- C1 N1 Zr2 (No. 123), biaxially strained by -1.5% in the (100) plane: PBE cell volume per atom 12.4 Å^3/atom
- phosphorus pentaselenide (No. 43), biaxially strained by -1.2% in the (100) plane: PET-OMAD-S (machine-learned potential) cell volume per atom 27.4 Å^3/atom [measured: unstrained P2Se5 (P21/c): volume = 26.97 Å³/atom (295 K, diffraction)]
- cubic PbZrO3 (Pm-3m): SCAN cell volume per atom 14.3 Å^3/atom [measured: PbZrO3 (Pbam): volume = 14.27 Å³/atom (100 K, diffraction)]
- epsilon-HFeO₂ (No. 31): SevenNet-0 (machine-learned potential) cell volume per atom 8.6 Å^3/atom [measured: volume = 8.19 Å³/atom (diffraction)]